Simulation summary

| Compound | Symmetry | Case | Theory | Remark | Result | lab value |
|---|---|---|---|---|---|---|
| monoclinic MgPb4Se3Te2 | Cm, #8 | - | DFT-PBEsol | - | calculated band gap Eg 0.7 eV | - |
| o-HfO2 | Pca21, #29 | (100) face, 10.4 Å slab | optB86b-vdW | doubtful: it includes the strain energy of another functional's geometry | surface energy γ 1.8 J/m2 | - |
| cubic Li2ZnGe | F-43m, #216 | - | DFT (r2SCAN) | doubtful: it includes the strain energy of another functional's geometry | formation energy from the elements -0.3 eV/atom | - |
| HfZrO4 | Pc | (010) surface, 10.5 Å film | DFT-PBEsol | - | nearest-neighbor distance averaged over all atoms 2.009 angstrom; film thickness (nucleus to nucleus) 10.07 angstrom; shortest interatomic distance d_min 1.979 angstrom | - |
| cubic Ni3RuSi8 | Pm-3m, #221 | - | DFT-PBE | - | volume 14 Å^3/atom | - |
| tetragonal BaCoFeAs2 | I-4m2, #119 | (100) face, 7.7 Å slab | BLYP | doubtful | density of states N(E) averaged over approximately EF ± 0.2 eV 0.690 states/eV per atom | - |
| rhombohedral AlP | R-3m, #166 | - | DFT-PBEsol | - | volume 21 Å^3/atom | - |
| Ga2AsSb | R3m | Si substituting for Sb (site 2 of 2), 1 in 8 | DFT (r2SCAN) | - | a-axis length 4.135 angstrom; c-axis lattice parameter 40.91 angstrom; average nearest-neighbor distance at the 4-coordinate dopant site 2.392 angstrom; lattice volume change on a per-atom basis -2.138 % | - |
| rhombohedral Sb2Te3 | R-3m, #166 | 2D sheet, 2 ML | DFT (LDA) | - | calculated band gap Eg 0.5 eV | bulk Sb2Te3 (rhombohedral, R-3m): band gap 0.3 eV |
| ZrO2 | - | (010) slab, thickness t ≈ 8 Å | DFT-PBEsol | - | valence band maximum below the vacuum level 3.7 eV | - |
| trigonal AlIn2Ga3As6 | P31m, #157 | (10-10) face, 18.4 Å slab | RPBE | - | electron affinity χ 3.7 eV | - |
| trigonal TiMoN2 | P-3m1, #164 | - | DFT-PBE | - | lowest ω_opt(Γ) (< 0 if imaginary) 221.8 1/cm | - |
| Cd2SSe | P3m1 | (11-20) surface, 8.4 Å film | hybrid DFT (HSE06) | - | electron affinity χ 3.9 eV | - |
| orthorhombic WMoSSe3 | Pmn21, #31 | 2D sheet, number of layers: 1 | PET-OMat-S+D3(BJ) (machine-learned potential) | - | cleavage energy 0.5 J/m2 | - |
| rhombohedral MgSiAs2 | R-3m, #166 | neutral Li_i defect, 52 atoms/cell | DFT-PBEsol | - | density of states N(E) averaged over approximately EF ± 0.4 eV 0.366 states/eV per atom | - |
| TiPtSi | F-43m | (110) surface, 4.2 Å film | optB88-vdW | - | WF 4.0 eV | - |
| hexagonal ScAuGe | P63mc, #186 | (11-20) face, 6.5 Å slab | DFT-PBEsol | - | density of states N(E) averaged over approximately EF ± 0.2 eV 0.527 states/eV per atom | - |
| trigonal RhPt2 | P-3m1, #164 | Pd_Rh defect, biaxially strained by +1.5% in the (0001) plane ({111} in cubic notation), 11.1% replaced by palladium | DFT-PBEsol | - | density of states N(E) averaged over approximately EF ± 0.4 eV 1.662 states/eV per atom | - |
| theta-Al2Cu | - | (101) face, 7.6 Å slab | DFT-PBEsol | - | density of states N(E) averaged over approximately EF ± 0.2 eV 0.375 states/eV per atom | - |
| rhombohedral CdHgSSe | R3m, #160 | at a (0001) biaxial strain of -3%, indices referred to the ordered structure's axes | hybrid DFT (HSE06) | - | calculated widest band gap in the vicinity of the Fermi level 0.759 eV; calculated energy separation between the highest filled and lowest empty states 0.759 eV | - |
| rock-salt LaAs | Fm-3m | (001) surface, 9.3 Å film | DFT-PBE | - | WF 3.7 eV | - |
| orthorhombic Ta2NbN3 | Imm2, #44 | (010) face, 13.5 Å slab | DFT (r2SCAN) | - | calculated band gap Eg 0.0 eV | - |
| HgZn3S4 | Cm | (010) surface, 3.9 Å film | PBEsol+D3(BJ) | doubtful: it includes the strain energy of another functional's geometry | surface energy γ 0.6 J/m2 | - |
| monoclinic Cu2GaAlO4 | C2/m, #12 | (10-10) biaxial strain, ε∥ = +2.4% | HSE06+D3(BJ)-ATM | - | calculated widest band gap in the vicinity of the Fermi level 2.601 eV; calculated energy separation between the highest filled and lowest empty states 2.601 eV | unstrained CuAl0.5Ga0.5O2 (alloy, R-3m): band gap 2.84 eV (optical absorption) |
| SiC | Ama2 | (100) surface, 7.2 Å film | AM05 | - | WF 4.5 eV | SiC (hexagonal (listed as wurtzite), P63mc): work function 4.4 eV |
| triclinic CaZn2P2 | P-1, #2 | neutral Va_Ca defect, biaxially strained by +1.5% in the (10-10) plane, cell of 30 atoms | DFT-PBEsol | - | mean outward relaxation of the nearest neighbours around the defect 0.005 angstrom; maximum change in position of a host atom 0.084 angstrom | - |
| alpha-Sn | Fd-3m, #227 | (110) face, 11.8 Å thick hydrogen-passivated film | r2SCAN+SOC | - | valence band maximum below the vacuum level 4.6 eV | - |
| Mg4Zn2CdO7 | C2/m | - | DFT-PBE | - | effective mass of electrons 0.25 m₀ | - |
| monoclinic HfZr2Si3O12 | P2, #3 | - | DFT-PBE | doubtful: it includes the strain energy of another functional's geometry | mixing energy relative to HfSiO4 and ZrSiO4 in the P2 structure -0.794 meV per atom | - |
| cubic TaW3 | Fm-3m, #225 | - | DFT (LDA) | - | density of states N(E) averaged over approximately EF ± 0.2 eV 0.385 states/eV per atom; mean Fermi speed 8.028 10⁵ m/s | - |
| LiNbO3-type MgSiO3 | - | neutral Va_Mg defect, 40 atoms/cell | PBE0 | - | calculated widest band gap in the vicinity of the Fermi level 6.285 eV; calculated energy separation between the highest filled and lowest empty states 0.905 eV; total spin magnetic moment of the cell 2 Bohr magnetons; highest spin magnetic moment among all atomic sites 0.298 Bohr magnetons | undoped MgSiO3 (enstatite, Pbca): band gap 8.8 eV (300 K, normal-incidence specular reflectance) |
| tetragonal MgCdTe2 | P4/mmm, #123 | - | DFT (LDA) | - | a-axis length 4.183 angstrom; c-axis lattice parameter 5.911 angstrom | - |